Calculated properties

K3ClI2 in C2/m, under +2.4% of biaxial strain in the (11-20) plane (on the ordered crystal's own axes)
functional: DFT (PBEsol)
a-axis length: 8.429 Å
lattice constant b: 4.661 Å
cell parameter along the c axis: 12.07 Å

MoReS2Se2 in P1, nitrogen substitutional on sulfur (site 4 of 4), 1 in 8
functional: PBE+D3(BJ)
a-axis length: 3.160 Å
lattice constant b: 5.506 Å
cell parameter along the c axis: 12.80 Å
average distance from the dopant site to its 3 nearest neighbors: 2.015 Å
ΔV/V (per-atom volumes): -1.028 %

ZrPt2Se3Te3 in Cm, indium substitutional on platinum (6-fold site), 25% In
functional: rev-vdW-DF2
a-axis length: 13.72 Å
lattice constant b: 3.901 Å
cell parameter along the c axis: 8.727 Å
average distance from the dopant site to its 6 nearest neighbors: 2.884 Å
ΔV/V (per-atom volumes): 3.216 %

SrNi2As2 in I4/mmm
functional: DFT (PBE)
a-axis length: 4.152 Å
cell parameter along the c axis: 10.69 Å
mass per unit volume: 6.397 g/cc
mean distance to the closest neighbouring atom: 2.561 Å
shortest interatomic distance: 2.375 Å
expt.: a = 4.137, c = 10.188 Å (ThCr2Si2-type tetragonal, single crystal, 124 K, single-crystal x-ray diffraction)

ScAgGe in P-62m, silicon substitutional on germanium (next to 3 Ag and 6 Sc), 1 in 9
functional: DFT (PBEsol)
a-axis length: 6.801 Å
cell parameter along the c axis: 3.997 Å
average distance from the dopant site to its 9 nearest neighbors: 2.744 Å
ΔV/V (per-atom volumes): -0.352 %

Ga3PAs2 in P3m1, N substituting for P, 1 in 4
functional: DFT (PBE)
a-axis length: 3.955 Å
cell parameter along the c axis: 9.678 Å
average distance from the dopant site to its 4 nearest neighbors: 2.111 Å
ΔV/V (per-atom volumes): -3.762 %

TiSnS2Te2, sheet
functional: DFT (PBE)
a-axis length: 3.665 Å
lattice constant b: 6.847 Å
mean distance to the closest neighbouring atom: 2.579 Å
z_max − z_min of the atomic positions: 3.285 Å
average bond length from Te to its 3 closest atoms: 2.975 Å

Zr2Ta5C7 in C2/m, phosphorus substitutional on carbon (site 3 of 4), 1 in 21
functional: DFT (r2SCAN)
a-axis length: 5.583 Å
lattice constant b: 3.224 Å
cell parameter along the c axis: 18.55 Å
average distance from the dopant site to its 6 nearest neighbors: 2.467 Å
ΔV/V (per-atom volumes): 2.317 %

TaNbCN in P3m1
functional: DFT (PBE)
a-axis length: 3.006 Å
cell parameter along the c axis: 5.749 Å

diamond cubic Si in Fd-3m
functional: DFT (PBE)
a-axis length: 5.471 Å
mass per unit volume: 2.279 g/cc
mean distance to the closest neighbouring atom: 2.369 Å
average bond length from Si to its 4 closest atoms: 2.369 Å
expt.: a = 5.43 Å (face-centred cubic), density 2.33 g/cm³ (cubic, 298 K)

ordered PtGe0.25Si0.75 in Pm, antimony substitutional on silicon (site 3 of 3), 1 in 12
functional: DFT (PBE)
a-axis length: 5.856 Å
lattice constant b: 3.654 Å
cell parameter along the c axis: 6.038 Å
average distance from the dopant site to its 8 nearest neighbors: 2.841 Å
ΔV/V (per-atom volumes): 2.424 %

PdSn, (010) film, about 8 Å thick
functional: DFT (PBE)
a-axis length: 6.219 Å
lattice constant b: 6.433 Å
mean distance to the closest neighbouring atom: 2.685 Å
z_max − z_min of the atomic positions: 6.078 Å

Ag2Mg2CO in R3m, under -0.8% of biaxial strain in the (0001) plane (on the ordered crystal's own axes)
functional: DFT (PBEsol)
a-axis length: 3.186 Å
cell parameter along the c axis: 30.09 Å

Sc2AlN3 in C2/m, Sr substituting for Sc (site 1 of 2), 6.25% Sr
functional: DFT (PBE)
a-axis length: 9.783 Å
lattice constant b: 4.483 Å
cell parameter along the c axis: 6.231 Å
average distance from the dopant site to its 6 nearest neighbors: 2.396 Å
ΔV/V (per-atom volumes): 2.414 %

Zn5S4Se in R3m
functional: DFT (PBEsol)
a-axis length: 3.826 Å
cell parameter along the c axis: 46.98 Å

HfNbCN in R3m, bismuth substitutional on niobium, 1 in 7
functional: DFT (PBE)
a-axis length: 3.235 Å
cell parameter along the c axis: 15.87 Å
average distance from the dopant site to its 6 nearest neighbors: 2.406 Å
ΔV/V (per-atom volumes): 3.655 %

TaAsP, (100) film, about 12 Å thick (on the ordered crystal's own axes)
functional: DFT (PBEsol)
a-axis length: 3.299 Å
lattice constant b: 7.650 Å
mean distance to the closest neighbouring atom: 2.543 Å
z_max − z_min of the atomic positions: 10.21 Å

In2GaSbAs2 in P3m1
functional: DFT (PBE)
a-axis length: 4.384 Å
cell parameter along the c axis: 10.73 Å

ordered Hf0.5Zr0.5NbO4 in Pm
functional: DFT (PBEsol)
a-axis length: 5.348 Å
lattice constant b: 3.279 Å
cell parameter along the c axis: 7.809 Å
mass per unit volume: 7.396 g/cc
mean distance to the closest neighbouring atom: 2.065 Å
β (conventional cell): 106.9 deg

K4Na4AsPCl2 in Pm, selenium substitutional on chlorine (site 2 of 2), 1 in 4
functional: DFT (r2SCAN)
a-axis length: 8.146 Å
lattice constant b: 4.713 Å
cell parameter along the c axis: 9.020 Å
average distance from the dopant site to its 9 nearest neighbors: 3.245 Å
ΔV/V (per-atom volumes): -0.625 %

hP12-WB2 in P63/mmc, Cl substituting for B (site 2 of 3), 1 in 32
functional: DFT (PBE)
a-axis length: 3.033 Å
cell parameter along the c axis: 14.55 Å
average distance from the dopant site to its 3 nearest neighbors: 2.284 Å
ΔV/V (per-atom volumes): 4.436 %

cubic BaSnO3 in Pm-3m, indium substitutional on barium, 1 in 8
functional: DFT (PBEsol)
a-axis length: 4.143 Å
average distance from the dopant site to its 12 nearest neighbors: 2.884 Å
ΔV/V (per-atom volumes): 0.587 %

LiCuO in I4/mmm
functional: DFT (PBE)
a-axis length: 8.512 Å
cell parameter along the c axis: 3.873 Å
mass per unit volume: 4.094 g/cc
mean distance to the closest neighbouring atom: 1.899 Å
shortest interatomic distance: 1.864 Å
expt.: a = 8.514, c = 3.809 Å (diffraction)

Bi3SbSeTe5 in Cm
functional: PBE+D3(BJ)
a-axis length: 20.21 Å
lattice constant b: 4.318 Å
cell parameter along the c axis: 7.474 Å
mass per unit volume: 7.523 g/cc
mean distance to the closest neighbouring atom: 3.010 Å
β (conventional cell): 97.12 deg